Computed values

rev-vdW-DF2 predicts that Sn2PbCaTe4 in No. 10 has an enthalpy of formation of -0.67 eV per atom.
HSE06 hybrid DFT predicts that BaMgB2O5 in C2 (+1% biaxial strain in the (100) plane, other dimensions held) (remark: without LO-TO splitting) has a maximum zone-center phonon frequency (no LO-TO splitting) of 1388 cm^-1.
r2SCAN meta-GGA predicts that AlCd2Ca3 in No. 123 has a ρ_0 × λ (∥ c) of 16.69 10⁻¹⁶ Ω m².
HSE06 hybrid DFT gives Al5C3N in P63mc (-1.5% biaxial strain in the (10-10) plane) a calculated energy band gap of 1.41 eV. As measured, unstrained Al5C3N (alloy, P63/mmc) has a band gap of 2.2 eV.